Relaxed structures from a DFT study of interstitial Pt in La2O3 (Ia-3)

They can include metastable forms and reference structures, such as a clean host or a free molecule. Learned potentials proposed many of the starting structures, and made any amorphous part.

A periodic cell (La64O96Pt, charge -1, atomic moments summing to 0.4 μB), relaxed in r2SCAN:
161
Lattice="-11.3787 -11.3787 0 -11.3787 0 -11.3787 0 -11.3787 -11.3787" pbc="T T T"
O -13.029 -12.84 -21.61
O -15.925 -15.486 -21.298
O -18.527 -18.224 -21.166
La -14.552 -17.052 -19.911
La -13.903 -11.379 -19.911
Pt -10.343 -11.38 -19.913
La -17.08 -14.217 -19.588
La -11.423 -8.499 -19.641
O -15.662 -12.533 -18.653
O -18.538 -15.905 -18.649
O -18.143 -21.146 -18.502
O -15.891 -18.638 -18.532
O -12.714 -13.063 -18.493
O -10.039 -10.021 -18.458
O -21.156 -18.486 -18.215
O -15.512 -15.616 -18.232
O -13.027 -9.917 -18.213
La -14.219 -19.579 -17.063
La -17.08 -17.073 -17.078
La -19.913 -14.549 -17.07
La -11.422 -11.426 -17.057
La -11.373 -5.692 -17.066
La -14.277 -13.922 -17.047
La -8.549 -8.842 -17.035
O -15.448 -21.289 -15.871
O -18.658 -18.529 -15.896
O -12.971 -15.628 -15.899
O -9.804 -12.849 -15.866
O -15.502 -9.9 -15.912
O -12.549 -18.656 -15.604
O -18.218 -15.486 -15.611
O -15.95 -12.933 -15.595
O -10.195 -9.793 -15.557
O -12.537 -7.27 -15.601
O -15.612 -18.222 -15.489
O -21.288 -15.902 -15.478
O -9.917 -15.91 -15.493
O -12.864 -12.579 -15.451
O -7.136 -10.21 -15.47
La -11.381 -14.235 -14.551
La -17.064 -19.905 -14.54
La -14.538 -11.364 -14.257
La -19.585 -17.066 -14.225
La -13.902 -17.068 -14.219
La -8.868 -11.38 -14.222
La -3.158 -11.387 -14.191
La -13.889 -5.688 -14.222
La -11.382 -19.9 -13.899
La -17.063 -14.226 -13.907
La -5.701 -14.227 -13.899
La -11.373 -8.538 -13.9
O -12.864 -21.554 -12.993
O -9.915 -18.227 -12.956
O -15.613 -15.912 -12.956
O -18.512 -12.543 -12.978
O -7.159 -12.548 -12.967
O -12.835 -10.219 -12.967
O -9.909 -6.853 -12.97
O -21.57 -12.963 -12.891
O -15.873 -9.779 -12.859
O -4.57 -9.821 -12.852
O -12.545 -15.478 -12.841
O -10.227 -12.971 -12.832
O -6.842 -7.267 -12.838
O -12.536 -4.104 -12.845
O -18.657 -15.603 -12.553
O -15.444 -12.845 -12.575
O -12.967 -18.507 -12.544
O -7.28 -15.609 -12.542
O -4.12 -12.854 -12.536
O -9.797 -9.923 -12.523
O -12.961 -7.153 -12.543
La -11.421 -22.712 -11.39
La -11.373 -17.061 -11.387
La -14.218 -14.559 -11.381
La -19.927 -13.914 -11.413
La -8.538 -13.895 -11.382
La -17.002 -11.373 -11.45
La -11.382 -11.389 -11.385
La -5.697 -11.388 -11.372
La -14.193 -8.858 -11.387
La -2.897 -8.834 -11.397
La -8.539 -8.21 -11.38
La -11.376 -5.686 -11.382
La -5.706 -5.681 -11.366
La -14.227 -3.174 -11.376
La -8.564 -19.634 -11.337
O -18.484 -9.873 -10.305
O -9.796 -15.588 -10.221
O -12.97 -12.849 -10.218
O -7.296 -9.919 -10.222
O -15.468 -7.144 -10.228
O -4.137 -7.141 -10.215
O -9.778 -4.272 -10.234
O -1.333 -9.694 -9.952
O -10.042 -1.362 -9.99
O -10.232 -18.596 -9.917
O -15.891 -15.498 -9.912
O -18.144 -12.991 -9.941
O -6.87 -12.969 -9.915
O -12.527 -9.798 -9.92
O -10.227 -7.289 -9.921
O -12.843 -15.915 -9.796
O -9.926 -12.538 -9.794
O -15.572 -10.222 -9.802
O -4.283 -10.225 -9.791
O -7.162 -6.855 -9.8
O -12.863 -4.564 -9.811
La -11.38 -14.229 -8.865
La -17.009 -8.486 -8.891
La -5.703 -8.542 -8.86
La -11.426 -2.881 -8.804
La -8.866 -17.061 -8.536
La -19.121 -11.379 -8.532
La -13.885 -11.38 -8.533
La -8.218 -11.379 -8.538
La -8.868 -5.699 -8.536
La -3.172 -5.706 -8.535
La -11.381 -8.533 -8.207
La -5.628 -2.893 -8.172
O -15.571 -12.536 -7.261
O -9.926 -10.223 -7.278
O -12.844 -6.846 -7.274
O -1.482 -6.815 -7.257
O -7.148 -4.535 -7.283
O -10.223 -15.47 -7.151
O -12.524 -12.963 -7.15
O -6.871 -9.789 -7.157
O -10.233 -4.165 -7.154
O -4.544 -7.274 -7.15
O -7.297 -12.839 -6.851
O -12.969 -9.91 -6.85
O -9.801 -7.171 -6.849
O -4.086 -4.236 -6.838
O -7.106 -1.508 -6.762
La -14.189 -13.899 -5.681
La -11.38 -11.373 -5.686
La -5.701 -11.367 -5.698
La -8.541 -8.86 -5.693
La -2.848 -8.205 -5.691
La -11.377 -5.698 -5.681
La -5.703 -5.689 -5.679
La -8.565 -3.127 -5.734
La -5.625 -0.009 -5.614
O -9.794 -12.836 -4.548
O -7.283 -7.146 -4.529
O -1.579 -4.225 -4.524
O -10.227 -9.786 -4.24
O -6.865 -4.094 -4.238
O -4.491 -1.6 -4.209
O -12.832 -12.536 -4.1
O -7.161 -10.203 -4.105
O -4.238 -6.84 -4.093
La -11.37 -14.216 -3.168
La -5.702 -8.525 -3.17
La -8.866 -11.376 -2.85
La -8.219 -5.687 -2.848
O -4.239 -4.537 -1.597
O -6.868 -7.282 -1.455
O -9.804 -9.909 -1.205
La -5.704 -5.691 -0.014

A periodic cell (La64O96Pt, charge +1, atomic moments summing to 0.9 μB), relaxed in r2SCAN:
161
Lattice="-11.3787 -11.3787 0 -11.3787 0 -11.3787 0 -11.3787 -11.3787" pbc="T T T"
O -12.977 -12.855 -21.591
O -15.915 -15.488 -21.299
O -18.533 -18.228 -21.177
La -14.566 -17.072 -19.907
La -13.905 -11.38 -19.911
Pt -10.535 -11.378 -19.912
La -17.074 -14.221 -19.59
La -11.464 -8.402 -19.637
O -18.532 -15.909 -18.65
O -15.617 -12.541 -18.652
O -10 -10.105 -18.559
O -18.18 -21.157 -18.519
O -15.906 -18.644 -18.534
O -12.603 -13.027 -18.477
O -21.19 -18.528 -18.229
O -15.496 -15.613 -18.228
O -12.979 -9.902 -18.232
La -14.226 -19.58 -17.069
La -17.072 -17.066 -17.071
La -19.908 -14.545 -17.068
La -14.26 -13.927 -17.048
La -5.64 -11.385 -17.004
La -8.521 -8.829 -17.029
La -11.372 -5.677 -17.049
La -11.476 -11.396 -16.936
O -15.471 -21.291 -15.889
O -18.669 -18.532 -15.911
O -12.963 -15.621 -15.899
O -9.825 -12.834 -15.912
O -15.486 -9.908 -15.913
O -12.548 -18.655 -15.605
O -18.222 -15.49 -15.605
O -15.93 -12.952 -15.6
O -10.217 -9.784 -15.604
O -12.541 -7.272 -15.604
O -15.614 -18.224 -15.484
O -21.289 -15.907 -15.478
O -9.909 -15.907 -15.488
O -7.153 -10.202 -15.483
O -12.865 -12.563 -15.437
La -17.065 -19.903 -14.543
La -11.375 -14.248 -14.54
La -19.586 -17.067 -14.225
La -13.907 -17.067 -14.22
La -14.563 -11.368 -14.228
La -8.863 -11.383 -14.222
La -3.181 -11.387 -14.219
La -13.89 -5.687 -14.221
La -11.376 -19.886 -13.908
La -17.061 -14.229 -13.906
La -5.7 -14.225 -13.894
La -11.377 -8.527 -13.893
O -12.864 -21.571 -13.008
O -9.909 -18.227 -12.961
O -15.613 -15.91 -12.96
O -18.528 -12.551 -12.966
O -7.154 -12.535 -12.972
O -12.839 -10.215 -12.977
O -9.911 -6.848 -12.969
O -15.896 -9.786 -12.854
O -12.545 -15.478 -12.839
O -21.593 -12.969 -12.845
O -10.216 -12.967 -12.846
O -4.551 -9.803 -12.849
O -6.846 -7.265 -12.844
O -12.536 -4.102 -12.84
O -15.467 -12.844 -12.557
O -12.963 -18.516 -12.545
O -18.667 -15.601 -12.539
O -7.275 -15.605 -12.543
O -4.103 -12.848 -12.534
O -9.792 -9.922 -12.546
O -12.959 -7.155 -12.54
La -8.548 -19.596 -11.371
La -11.375 -17.051 -11.393
La -5.702 -17.064 -11.392
La -14.223 -14.556 -11.375
La -19.9 -13.927 -11.421
La -8.535 -13.893 -11.379
La -17.014 -11.373 -11.443
La -11.382 -11.387 -11.385
La -5.694 -11.382 -11.374
La -14.207 -8.865 -11.384
La -2.882 -8.834 -11.396
La -8.533 -8.213 -11.383
La -11.373 -5.701 -11.395
La -5.696 -5.692 -11.375
La -14.235 -3.183 -11.387
O -18.56 -9.897 -10.264
O -9.79 -15.599 -10.216
O -12.969 -12.847 -10.218
O -7.281 -9.918 -10.221
O -15.479 -7.15 -10.228
O -4.12 -7.147 -10.219
O -9.81 -4.229 -10.218
O -1.224 -9.731 -9.967
O -10.229 -18.622 -9.921
O -15.906 -15.492 -9.912
O -18.18 -12.978 -9.93
O -6.856 -12.966 -9.917
O -12.537 -9.797 -9.922
O -10.217 -7.28 -9.921
O -9.996 -1.271 -9.887
O -12.843 -15.921 -9.798
O -9.924 -12.541 -9.8
O -15.601 -10.226 -9.801
O -4.238 -10.222 -9.793
O -7.156 -6.852 -9.797
O -12.862 -4.571 -9.802
La -11.381 -14.227 -8.863
La -17.018 -8.486 -8.892
La -5.697 -8.542 -8.86
La -11.461 -2.976 -8.809
La -8.858 -17.058 -8.532
La -19.16 -11.378 -8.537
La -13.893 -11.38 -8.533
La -8.216 -11.38 -8.538
La -8.858 -5.7 -8.539
La -3.189 -5.687 -8.539
La -11.384 -8.534 -8.206
La -5.64 -2.893 -8.177
O -15.601 -12.533 -7.265
O -9.924 -10.22 -7.275
O -12.844 -6.839 -7.269
O -1.485 -6.807 -7.264
O -7.153 -4.531 -7.271
O -6.859 -9.793 -7.155
O -10.215 -15.481 -7.148
O -12.535 -12.963 -7.148
O -4.538 -7.272 -7.148
O -10.228 -4.138 -7.149
O -7.278 -12.841 -6.854
O -9.793 -7.159 -6.856
O -12.97 -9.911 -6.848
O -4.098 -4.228 -6.841
O -7.182 -1.481 -6.808
La -14.206 -13.892 -5.685
La -11.38 -11.373 -5.688
La -5.695 -11.373 -5.699
La -8.539 -8.863 -5.694
La -2.861 -8.196 -5.679
La -11.374 -5.709 -5.675
La -5.698 -5.693 -5.678
La -8.546 -3.161 -5.702
O -9.79 -12.835 -4.526
O -7.278 -7.149 -4.53
O -1.58 -4.221 -4.526
O -10.219 -9.79 -4.225
O -6.864 -4.09 -4.236
O -4.515 -1.59 -4.215
O -12.837 -12.54 -4.092
O -7.155 -10.216 -4.101
O -4.232 -6.844 -4.097
La -11.374 -14.227 -3.176
La -5.701 -8.526 -3.176
La -8.859 -11.373 -2.852
La -8.204 -5.688 -2.848
O -4.234 -4.53 -1.591
O -6.867 -7.284 -1.458
O -9.824 -9.923 -1.16
La -11.474 -11.361 -0.132

A periodic cell (La64O96Pt, charge +3, atomic moments summing to 0.9 μB), relaxed in r2SCAN:
161
Lattice="-11.3787 -11.3787 0 -11.3787 0 -11.3787 0 -11.3787 -11.3787" pbc="T T T"
O -12.968 -12.786 -21.558
O -18.509 -18.176 -21.187
O -15.609 -15.213 -21.135
La -13.905 -11.197 -19.969
La -14.543 -17.249 -19.857
Pt -14.223 -14.224 -19.914
La -17.296 -14.283 -19.607
La -11.36 -8.522 -19.572
O -15.479 -12.862 -18.933
O -12.838 -13.233 -18.692
O -18.578 -15.971 -18.612
O -9.938 -10.269 -18.64
O -18.244 -21.153 -18.538
O -15.892 -18.691 -18.518
O -15.48 -15.66 -18.269
O -21.19 -18.554 -18.22
O -12.959 -9.943 -18.212
La -8.543 -8.877 -17.07
La -14.209 -19.619 -17.025
La -17.101 -17.122 -17.036
La -19.941 -14.575 -17.036
La -11.365 -11.362 -17.029
La -14.28 -13.992 -16.879
O -15.499 -21.292 -15.907
O -18.663 -18.537 -15.913
O -12.968 -15.631 -15.877
O -9.818 -12.84 -15.926
O -15.501 -9.927 -15.942
O -12.525 -18.648 -15.608
O -18.216 -15.508 -15.603
O -15.959 -12.942 -15.625
O -10.287 -9.837 -15.632
O -12.547 -7.273 -15.585
O -15.617 -18.243 -15.472
O -21.291 -15.911 -15.481
O -9.909 -15.913 -15.483
O -12.862 -12.576 -15.523
O -7.18 -10.216 -15.494
La -17.09 -19.927 -14.54
La -11.361 -14.242 -14.537
La -3.169 -11.351 -14.251
La -19.586 -17.065 -14.215
La -13.899 -17.089 -14.196
La -14.563 -11.362 -14.219
La -8.868 -11.381 -14.221
La -13.888 -5.707 -14.226
La -11.359 -19.897 -13.906
La -17.079 -14.226 -13.884
La -5.706 -14.201 -13.916
La -11.392 -8.537 -13.886
O -12.832 -21.58 -12.973
O -9.888 -18.229 -12.956
O -15.608 -15.901 -12.971
O -18.536 -12.534 -12.966
O -7.157 -12.532 -12.969
O -12.854 -10.208 -12.98
O -10.232 -12.954 -12.856
O -15.904 -9.796 -12.862
O -9.951 -6.804 -12.917
O -12.53 -15.491 -12.836
O -21.61 -12.937 -12.845
O -4.544 -9.795 -12.837
O -6.877 -7.272 -12.844
O -12.49 -4.125 -12.823
O -15.479 -12.834 -12.561
O -4.099 -12.813 -12.573
O -9.802 -9.9 -12.561
O -12.949 -18.53 -12.54
O -18.659 -15.594 -12.548
O -7.248 -15.605 -12.527
O -12.95 -7.142 -12.505
La -14.168 -3.075 -11.57
La -8.526 -19.568 -11.378
La -17.068 -17.058 -11.381
La -11.376 -17.065 -11.374
La -14.218 -14.55 -11.378
La -19.886 -13.871 -11.412
La -8.57 -13.9 -11.402
La -17.058 -11.379 -11.382
La -11.395 -11.38 -11.377
La -5.704 -11.376 -11.383
La -14.227 -8.875 -11.382
La -2.861 -8.824 -11.419
La -8.534 -8.213 -11.377
La -11.342 -5.724 -11.395
O -9.791 -15.607 -10.211
O -12.97 -12.836 -10.216
O -18.639 -9.893 -10.226
O -7.283 -9.922 -10.225
O -15.49 -7.126 -10.235
O -4.119 -7.145 -10.231
O -9.814 -4.22 -10.21
O -10.205 -18.673 -9.91
O -15.905 -15.487 -9.921
O -18.219 -12.958 -9.929
O -6.895 -12.992 -9.933
O -12.546 -9.787 -9.919
O -1.178 -9.756 -9.928
O -10.233 -7.259 -9.914
O -12.837 -15.912 -9.794
O -9.929 -12.53 -9.809
O -15.611 -10.205 -9.799
O -4.245 -10.191 -9.786
O -7.164 -6.847 -9.8
O -9.87 -1.099 -9.835
O -12.969 -4.208 -9.518
La -11.386 -14.221 -8.857
La -17.088 -8.547 -8.874
La -5.706 -8.505 -8.867
La -11.153 -2.789 -8.843
La -8.233 -11.363 -8.554
La -8.897 -17.084 -8.528
La -19.552 -11.364 -8.539
La -13.9 -11.381 -8.525
La -8.837 -5.708 -8.522
La -3.169 -5.691 -8.54
La -11.368 -8.563 -8.205
La -5.679 -2.851 -8.212
O -15.607 -12.54 -7.273
O -9.908 -10.223 -7.273
O -12.826 -6.877 -7.281
O -1.46 -6.867 -7.267
O -7.139 -4.541 -7.266
O -6.84 -9.812 -7.158
O -10.228 -15.491 -7.139
O -12.539 -12.962 -7.146
O -4.526 -7.285 -7.149
O -10.173 -4.079 -7.141
O -7.256 -12.85 -6.863
O -7.273 -1.463 -6.86
O -12.953 -9.923 -6.835
O -9.788 -7.148 -6.848
O -4.097 -4.235 -6.849
La -14.225 -13.898 -5.688
La -17.068 -11.382 -5.698
La -11.38 -11.387 -5.688
La -5.731 -11.345 -5.677
La -8.539 -8.857 -5.696
La -2.845 -8.195 -5.686
La -11.362 -5.692 -5.687
La -5.678 -5.691 -5.694
La -0.015 -5.689 -5.685
La -8.497 -3.168 -5.675
O -9.788 -12.851 -4.522
O -7.27 -7.169 -4.51
O -1.59 -4.235 -4.504
O -7.12 -10.264 -4.155
O -10.194 -9.794 -4.226
O -6.835 -4.112 -4.218
O -4.535 -1.574 -4.234
O -12.838 -12.543 -4.095
O -4.218 -6.861 -4.088
La -11.368 -14.219 -3.184
La -5.68 -8.532 -3.184
La -8.861 -11.379 -2.857
La -8.2 -5.685 -2.852
O -4.207 -4.489 -1.548
O -6.783 -7.23 -1.439
O -9.784 -9.909 -1.156
La -11.347 -11.323 -0.032
La -5.703 -5.706 -0.044

A periodic cell (La32O48Pt, charge +2), relaxed in r2SCAN with forces of up to 0.15 eV/Å left:
81
Lattice="0 0 -11.3787 0 11.3787 0 11.3787 0 0" pbc="T T T"
La 8.537 8.225 -11.373
La 0.006 11.372 -11.367
La 2.813 3.136 -11.346
O 1.544 7.162 -10.262
O 4.097 1.444 -10.196
O 9.787 9.906 -10.233
O 6.852 4.468 -10.123
O 10.207 1.6 -9.922
O 1.121 4.1 -9.94
O 4.562 9.815 -9.93
O 7.196 1.151 -9.824
O 9.911 6.857 -9.794
O 6.837 7.21 -9.808
O 1.47 10.202 -9.812
O 4.103 4.271 -9.273
Pt 5.487 5.738 -9.158
La 11.371 8.558 -8.88
La 5.736 2.651 -8.707
La 8.9 0.007 -8.532
La 2.315 5.681 -8.528
La 3.145 11.356 -8.542
La 8.345 5.707 -8.418
La 0.003 2.813 -8.191
La 5.749 8.684 -8.214
O 4.368 6.742 -7.734
O 1.461 1.147 -7.273
O 9.958 4.501 -7.232
O 10.243 9.806 -7.15
O 7.187 10.298 -7.243
O 4.505 1.493 -7.102
O 6.953 4.02 -7.071
O 1.163 7.301 -7.137
O 4.112 9.87 -6.865
O 9.812 1.457 -6.838
O 1.533 4.215 -6.805
O 7.357 7.145 -6.801
La 0.01 0.009 -5.676
La 2.826 2.509 -5.7
La 5.753 5.65 -5.688
La 0.002 5.692 -5.66
La 2.797 8.264 -5.682
La 8.569 8.886 -5.675
La 8.583 3.127 -5.627
La 5.679 11.359 -5.646
O 4.118 4.226 -4.581
O 7.27 1.447 -4.506
O 9.834 7.185 -4.526
O 1.625 9.911 -4.525
O 4.514 7.276 -4.359
O 1.151 1.599 -4.203
O 10.24 4.133 -4.185
O 6.882 9.818 -4.223
O 4.211 1.147 -4.092
O 7.125 4.558 -4.055
O 1.456 6.884 -4.107
O 9.944 10.246 -4.073
La 5.676 2.797 -3.213
La 0.005 8.565 -3.14
La 3.106 5.668 -2.944
La 8.901 5.731 -2.899
La 2.504 0.024 -2.817
La 8.224 0.006 -2.818
La 5.657 8.621 -2.613
La 0 2.854 -2.498
O 7.189 6.975 -1.727
O 1.441 4.53 -1.599
O 4.22 10.228 -1.596
O 9.88 1.212 -1.51
O 6.868 1.629 -1.458
O 4.451 4.035 -1.507
O 10.188 7.324 -1.444
O 1.185 9.804 -1.44
O 4.112 7.122 -1.286
O 7.258 9.925 -1.16
O 1.589 1.493 -1.113
O 9.708 4.268 -1.126
La 5.776 5.657 -0.552
La 5.676 0.025 -0.027
La 8.539 2.508 -0.01
La 11.364 5.709 -0.032
La 2.871 8.836 0.001

A periodic cell (La32O48Pt, charge -3, atomic moments summing to 0.4 μB), relaxed in r2SCAN with forces of up to 0.12 eV/Å left:
81
Lattice="0 0 -11.3787 0 11.3787 0 11.3787 0 0" pbc="T T T"
La 8.573 2.435 -11.375
La 2.764 3.05 -11.352
La 11.322 5.631 -11.351
La 8.49 8.299 -11.328
La 2.903 8.723 -11.329
La 5.848 11.111 -11.149
Pt 5.859 7.458 -10.361
O 9.993 9.806 -10.315
O 4.099 1.382 -10.161
O 7.323 4.176 -10.232
O 1.539 7.071 -10.198
O 10.245 1.483 -9.927
O 1.11 4.038 -9.909
O 4.208 4.353 -9.909
O 9.805 6.821 -9.763
O 4.331 9.823 -9.772
O 7.177 1.261 -9.735
O 7.239 9.771 -9.747
O 1.448 10.152 -9.743
La 5.653 2.791 -8.845
La 0.003 8.452 -8.846
La 2.614 5.65 -8.585
La 8.756 11.171 -8.635
La 3.106 0.005 -8.497
La 8.149 5.64 -8.523
La 11.326 2.78 -8.213
La 5.744 8.771 -8.036
O 9.858 4.484 -7.317
O 1.39 1.139 -7.244
O 6.83 4.101 -7.159
O 4.201 6.801 -7.199
O 1.194 7.184 -7.166
O 4.501 1.586 -7.098
O 10.201 9.691 -7.148
O 1.608 4.172 -6.966
O 7.21 10.359 -6.974
O 7.297 7.172 -6.871
O 9.785 1.427 -6.806
O 4.056 9.948 -6.755
La 8.503 3.114 -5.713
La 0.066 5.567 -5.667
La 5.684 5.683 -5.676
La 2.826 8.146 -5.689
La 11.339 11.323 -5.692
La 5.632 0.004 -5.583
La 2.748 2.526 -5.621
La 8.534 8.829 -5.618
O 4.197 4.159 -4.611
O 7.245 1.437 -4.51
O 9.819 7.092 -4.518
O 1.573 9.853 -4.509
O 10.141 4.009 -4.261
O 4.498 7.222 -4.252
O 1.115 1.411 -4.202
O 6.79 9.724 -4.183
O 7.145 4.478 -4.087
O 1.427 6.863 -4.124
O 9.906 10.159 -4.083
O 4.181 1.135 -4.027
La 5.684 2.769 -3.192
La 0.003 8.481 -3.143
La 3.031 5.534 -2.941
La 8.886 5.64 -2.86
La 2.531 11.272 -2.809
La 8.196 11.35 -2.839
La 0.032 2.818 -2.582
La 5.651 8.403 -2.473
O 7.145 6.711 -1.722
O 9.936 1.078 -1.589
O 4.31 3.851 -1.587
O 1.379 4.491 -1.492
O 4.246 10.089 -1.492
O 6.883 1.562 -1.433
O 10.228 7.231 -1.446
O 1.21 9.699 -1.438
O 3.972 6.963 -1.318
O 7.348 9.857 -1.299
O 1.593 1.38 -1.198
O 9.772 4.17 -1.167
La 5.729 5.239 -0.325
La 0.053 11.304 0

A periodic cell (La32O48Pt, charge -3, atomic moments summing to 0.4 μB), relaxed in r2SCAN:
81
Lattice="0 0 -11.3787 0 11.3787 0 11.3787 0 0" pbc="T T T"
La 5.613 0.018 -11.375
La 0.015 5.611 -11.369
La 5.66 5.667 -11.315
O 4.045 1.465 -10.169
O 1.617 7.119 -10.209
O 9.795 9.858 -10.219
O 7.275 4.194 -10.146
O 10.202 1.555 -9.976
O 1.221 4.043 -9.921
O 6.819 7.264 -9.876
O 4.437 9.779 -9.915
O 7.121 1.175 -9.774
O 4.215 4.457 -9.752
O 9.929 6.808 -9.786
O 1.413 10.201 -9.832
La 11.375 8.493 -8.873
La 5.684 2.846 -8.824
La 8.855 11.35 -8.593
La 3.116 11.373 -8.556
La 2.567 5.682 -8.538
La 8.205 5.705 -8.526
La 11.375 2.831 -8.271
La 5.679 8.553 -8.238
O 1.466 1.216 -7.342
O 9.938 4.498 -7.326
O 4.269 6.852 -7.259
O 7.13 10.245 -7.325
O 4.459 1.634 -7.176
O 1.244 7.271 -7.189
O 10.247 9.805 -7.24
O 6.853 4.125 -7.119
O 9.781 1.469 -6.952
O 1.637 4.211 -6.93
O 7.27 7.195 -6.898
O 4.059 9.935 -6.887
La 0.021 0.011 -5.776
La 5.67 0.071 -5.733
La 2.85 2.563 -5.705
La 8.558 3.148 -5.709
La 0.075 5.657 -5.718
La 2.863 8.204 -5.68
La 8.531 8.894 -5.733
La 5.781 5.78 -5.604
O 10.064 7.229 -4.974
O 7.272 1.506 -4.571
O 1.597 9.923 -4.577
O 4.126 4.266 -4.534
O 1.18 1.613 -4.268
O 10.251 4.06 -4.259
O 9.88 10.591 -4.341
O 4.488 7.268 -4.191
O 4.199 1.24 -4.117
O 7.197 4.488 -4.117
O 1.507 6.82 -4.113
O 6.405 10.069 -4.149
La 5.709 2.859 -3.186
La 11.32 8.552 -3.223
Pt 8.408 8.409 -2.982
La 8.899 5.657 -2.86
La 2.518 11.37 -2.895
La 3.151 5.677 -2.83
La 8.163 11.319 -2.839
La 11.353 2.793 -2.532
La 5.658 8.532 -2.488
O 9.86 1.166 -1.597
O 1.472 4.435 -1.608
O 4.147 10.246 -1.579
O 6.811 1.596 -1.463
O 4.5 4.058 -1.454
O 10.58 7.056 -1.496
O 1.166 9.79 -1.53
O 7.24 6.412 -1.321
O 1.56 1.41 -1.187
O 9.809 4.146 -1.145
O 4.064 7.127 -1.139
O 7.045 9.873 -0.794
La 8.555 8.16 -0.07
La 11.288 11.286 -0.1
La 8.495 2.514 -0.017
La 2.834 3.114 -0.014
La 2.796 8.856 -0.036

A periodic cell (La32O48Pt, charge +4), relaxed in HSE06:
81
Lattice="0 0 -11.3787 0 11.3787 0 11.3787 0 0" pbc="T T T"
O 7.245 4.248 -10.29
O 4.12 1.471 -10.229
O 1.569 7.142 -10.191
O 4.468 9.775 -9.956
O 10.195 1.552 -9.925
O 1.183 4.088 -9.919
O 9.467 9.773 -9.898
O 7.129 1.224 -9.787
O 4.234 4.56 -9.838
O 7.186 7.604 -9.785
O 1.444 10.279 -9.839
O 9.789 7.171 -9.463
La 5.648 2.863 -8.885
La 0.241 8.552 -8.8
La 3.178 0.033 -8.559
La 8.284 5.452 -8.566
La 8.803 0.224 -8.516
La 2.53 5.643 -8.521
Pt 8.543 8.528 -8.54
La 5.467 8.504 -8.281
La 0.058 2.815 -8.197
O 7.298 9.885 -7.617
O 9.958 4.454 -7.294
O 9.9 9.452 -7.296
O 1.473 1.119 -7.245
O 4.526 1.589 -7.163
O 6.893 4.123 -7.156
O 4.264 6.778 -7.243
O 7.619 7.283 -7.183
O 1.239 7.281 -7.125
O 1.588 4.205 -6.852
O 4.139 9.913 -6.89
O 9.841 1.429 -6.792
La 5.621 0.039 -5.654
La 2.846 2.509 -5.701
La 8.565 3.163 -5.656
La 5.656 5.605 -5.651
La 0.009 5.683 -5.696
La 0.055 0.036 -5.618
La 2.879 8.185 -5.647
La 8.52 8.789 -5.464
O 7.247 1.459 -4.573
O 4.15 4.223 -4.559
O 9.79 7.113 -4.466
O 1.605 9.906 -4.523
O 6.794 9.826 -4.261
O 1.147 1.542 -4.237
O 10.233 4.105 -4.218
O 4.575 7.231 -4.232
O 4.24 1.131 -4.147
O 7.166 4.511 -4.101
O 1.488 6.839 -4.118
O 9.929 10.178 -4.136
La 5.704 2.829 -3.18
La 0.049 8.508 -3.176
La 8.2 0.043 -2.878
La 3.184 5.688 -2.861
La 8.888 5.633 -2.826
La 2.526 11.368 -2.842
La 0.004 2.848 -2.522
La 5.659 8.547 -2.527
O 9.921 1.166 -1.602
O 1.469 4.546 -1.556
O 7.159 6.878 -1.567
O 4.22 10.216 -1.584
O 6.855 1.572 -1.485
O 4.562 4.135 -1.466
O 1.133 9.824 -1.472
O 10.293 7.23 -1.441
O 4.102 7.15 -1.179
O 7.297 9.943 -1.237
O 1.558 1.453 -1.144
O 9.84 4.218 -1.13
La 8.567 8.267 -0.238
La 0.052 0.072 -0.054
La 5.653 5.642 -0.085
La 2.828 8.871 -0.055
La 8.524 2.515 -0.046
La 2.864 3.167 -0.002
La 0.087 5.636 -0.049
La 5.699 11.373 -0.006

A periodic cell (La32O48Pt, charge +3, net moment 1 μB), relaxed in HSE06:
81
Lattice="0 0 -11.3787 0 11.3787 0 11.3787 0 0" pbc="T T T"
O 7.26 4.26 -10.255
O 4.123 1.474 -10.234
O 1.57 7.146 -10.213
O 9.771 9.96 -10.177
O 10.207 1.618 -9.939
O 1.175 4.096 -9.922
O 4.493 9.773 -9.95
O 1.497 10.282 -9.851
O 7.143 1.204 -9.801
O 4.241 4.564 -9.826
O 7.165 7.563 -9.755
O 9.784 7.176 -9.501
La 5.662 2.855 -8.886
La 0.221 8.578 -8.848
La 3.188 0.03 -8.561
La 8.858 0.172 -8.593
La 8.223 5.511 -8.493
La 2.515 5.652 -8.525
Pt 8.541 8.53 -8.543
La 0.04 2.828 -8.2
La 5.482 8.482 -8.239
O 7.298 9.885 -7.586
O 1.462 1.118 -7.262
O 9.939 4.478 -7.285
O 9.917 9.498 -7.331
O 4.527 1.586 -7.164
O 4.206 6.779 -7.236
O 6.874 4.064 -7.147
O 1.211 7.288 -7.136
O 1.58 4.208 -6.853
O 7.311 7.1 -6.909
O 4.132 9.915 -6.874
O 9.822 1.422 -6.832
La 5.636 0.035 -5.667
La 2.842 2.51 -5.703
La 8.555 3.152 -5.66
La 5.679 5.638 -5.671
La 0.004 5.688 -5.696
La 2.86 8.181 -5.651
La 0.034 0.026 -5.642
La 8.491 8.77 -5.515
O 7.25 1.453 -4.564
O 4.116 4.206 -4.526
O 9.793 7.121 -4.479
O 1.579 9.909 -4.54
O 1.131 1.541 -4.255
O 6.803 9.821 -4.264
O 4.239 1.121 -4.161
O 10.23 4.104 -4.224
O 4.556 7.238 -4.222
O 7.162 4.501 -4.091
O 1.477 6.844 -4.113
O 9.913 10.181 -4.15
La 5.694 2.833 -3.186
La 0.032 8.52 -3.182
La 8.201 0.036 -2.874
La 3.187 5.691 -2.858
La 2.517 11.37 -2.851
La 8.881 5.646 -2.834
La 0.009 2.849 -2.522
La 5.671 8.542 -2.526
O 9.92 1.181 -1.617
O 7.169 6.88 -1.559
O 4.225 10.217 -1.595
O 6.851 1.578 -1.484
O 4.572 4.141 -1.452
O 1.464 4.561 -1.547
O 1.148 9.823 -1.486
O 10.28 7.24 -1.444
O 1.587 1.475 -1.182
O 4.124 7.152 -1.168
O 7.29 9.94 -1.229
O 9.832 4.229 -1.143
La 8.591 8.29 -0.193
La 5.67 5.656 -0.066
La 2.844 8.879 -0.056
La 0.024 0.045 -0.036
La 8.527 2.53 -0.048
La 2.86 3.172 -0.005
La 0.068 5.646 -0.041
La 5.699 11.373 -0.012
